Simulation summary

Q: What does LDA give for hafnium zirconium titanium oxide (Hf2ZrTiO8) [Amm2, No. 38] (remark: doubtful: it includes the strain energy of another functional's geometry)?
A: The formation energy from the elements is -3.67 eV per atom.

Measurements on LiFePO4 (Pnma) find a formation enthalpy of -1616 kJ/mol (high-temperature drop calorimetry).
Task: estimate the PBEsol result for LiFePO4 [Pnma].
Answer: formation energy from the elements -2.00 eV per atom

Task: estimate the PW91 result for HfGeSi2O8 [I-4m2, No. 119] (remark: doubtful: it includes the strain energy of another functional's geometry).
Answer: formation energy from the elements -2.44 eV per atom

Q: What does PBE give for SiGe [R-3m, No. 166]?
A: The formation energy from the elements is 0.02 eV per atom.

Experimentally, SrTiO3 (Pm-3m) has a formation enthalpy of -1672.4 kJ/mol (298 K).
Q: What does PBE give for cubic strontium titanium trioxide [Pm-3m, No. 221] (remark: doubtful: it includes the strain energy of another functional's geometry)?
A: The formation energy from the elements is -3.13 eV per atom.

Q: What does PBEsol give for Sr2PtO2S2 [I4/mmm, No. 139]?
A: The formation energy from the elements is -1.56 eV per atom.

Task: estimate the rVV10 result for chromium phosphorus tetrasulfide (CrPS4) [C2/m, No. 12].
Answer: formation energy from the elements -0.55 eV per atom

Q: What does PBEsol give for In2NiAg intermetallic [F-43m, No. 216]?
A: The formation energy from the elements is 0.25 eV per atom.

Q: What does PBEsol give for Ga3PSb2 [Imm2, No. 44]?
A: The formation energy from the elements is -0.18 eV per atom.

Task: estimate the PBE result for As4OSe4Te [Cm] (remark: doubtful: it includes the strain energy of another functional's geometry).
Answer: formation energy from the elements -0.16 eV per atom

Q: What does PBE give for Ca6AuMg intermetallic [C2/m, No. 12]?
A: The formation energy from the elements is -0.17 eV per atom.

Q: What does WC give for Ta3Nb3Pb2 [R32] (remark: doubtful: it includes the strain energy of another functional's geometry)?
A: The formation energy from the elements is 0.15 eV per atom.

Q: What does MACE-MPA-0 (machine-learned potential) give for WPN3 [Amm2]?
A: The formation energy from the elements is -0.20 eV per atom.

Task: estimate the WC result for Au3In2Bi intermetallic [C2/m, No. 12].
Answer: formation energy from the elements 0.00 eV per atom

Q: What does r²SCAN give for Zr2CN [C2/m, No. 12]?
A: The formation energy from the elements is -1.59 eV per atom.

Task: estimate the r²SCAN result for lithium indium hafnium oxide (LiInHf2O6) [R3, No. 146] (remark: doubtful: it includes the strain energy of another functional's geometry).
Answer: formation energy from the elements -3.10 eV per atom